Calculations on trigonal VNbCB (P3m1) with AM05 yield a formation enthalpy of -0.56 eV/atom.

Experiment gives Rb2PtCl6 (Fm-3m) a formation enthalpy of -1245.6 kJ/mol (298 K). Calculations on vacancy-ordered double perovskite Rb2PtCl6 with MACE-MPA-0 (machine-learned potential) yield a formation enthalpy of -1.36 eV/atom.

Calculations on tetragonal Hf2TaNbC4 (P4/mmm) with PBEsol yield a unit-cell parameter a of 3.199 angstrom, a unit-cell parameter c of 9.019 angstrom, a calculated density of 12.21 g/cm^3 and an avg. NN distance rNN of 2.243 angstrom.

Calculations on rhombohedral CdZnSSe (R3m) with PET-OMAD-S (machine-learned potential) yield a K0 of 59 GPa.

With PET-OMAD-S (machine-learned potential), we obtain for trigonal BAl2As3 (P3m1) a formation enthalpy of -0.10 eV/atom.

Experimentally, Cu3NbSe4 (P-43m) has a = 5.654 Å (powder). Calculations on sulvanite Cu3NbSe4 (P-43m) with PBEsol yield a calculated density of 5.683 g/cm^3, an avg. NN distance rNN of 2.432 angstrom, a unit-cell parameter a of 5.595 angstrom and a mean distance between the niobium site and the 4 closest atoms of 2.445 angstrom.

Calculations on cubic MgSr (Pm-3m) with PET-OMAD-S (machine-learned potential) (remark: without LO-TO splitting) yield a highest Γ-point phonon frequency of 169 cm-1.

Calculations on hexagonal TiWAlC (P-6m2) with revPBE yield an electronic DOS in a window of about ±0.2 eV centered on the Fermi energy of 0.555 states/eV per atom.

Calculations on TiNiSn (F-43m) (on the lattice of HfNiSn) with PBE yield a largest single-site spin moment (m_max) of 0.000 μB.

With PBEsol, we obtain for hexagonal WC ((0001) biaxial strain, ε = +2%) a basal-plane ρλ of 20.70 10⁻¹⁶ Ω m², a product of resistivity and electron mean free path along the c direction of 32.11 10⁻¹⁶ Ω m², a strain energy of 22.58 meV per atom and a half-trace of the in-plane stress tensor (compression negative) of 16.72 GPa.

With PBEsol, we obtain for fluorite-type CoSi2 (Fm-3m) (+1% uniaxial strain along [110]) (remark: without LO-TO splitting) a highest Γ-point phonon frequency of 345 cm-1.

Calculations on wurtzite MgS (P63mc) with LDA yield a hole conductivity effective mass (directional harmonic mean) of 0.664 m_0.